r2SCAN meta-GGA predicts that cubic indium mononitride has a volume of 15.6 Å³ per atom. Experimentally, InN (P63mc) has a volume of 15.39 Å³/atom (diffraction).

r2SCAN+U predicts that Ti₄O₅ in I4/m has a volume of 10.6 Å³ per atom.

r2SCAN meta-GGA predicts that Ti₂Co₃Sn₂ in R3m has a volume of 15.2 Å³ per atom.

r2SCAN meta-GGA predicts that Mn3Pd5 in Cmmm has a volume of 14.9 Å³ per atom.

r2SCAN+U+rVV10 predicts that Cu2MoO4 in Fddd has a volume of 15.9 Å³ per atom.

r2SCAN meta-GGA gives Y₂NiSn₆ in Amm2 a volume of 24.7 Å³ per atom.

r2SCAN+U+rVV10 gives Zn₅O₂(AsO₄)₂ in P1̄ a volume of 11.1 Å³ per atom.

r2SCAN+rVV10 gives LiCaP₃O₉ in P1̄ a volume of 11.6 Å³ per atom. In the lab, it shows a volume of 11.76 Å³/atom (296 K, diffraction).

r2SCAN meta-GGA predicts that Na2MgSn in P63/mmc has a volume of 27.4 Å³ per atom. Measurements on it find a volume of 27.85 Å³/atom (293 K, diffraction).

r2SCAN meta-GGA predicts that PrMnO₄ in I4₁/amd has a volume of 14.6 Å³ per atom.

r2SCAN+U gives V2Si4O11 in P-1 a volume of 11.5 Å³ per atom.

r2SCAN meta-GGA predicts that alpha-moly disilicide has a volume of 13.4 Å³ per atom. Experiment gives it a volume of 13.42 Å³/atom (diffraction).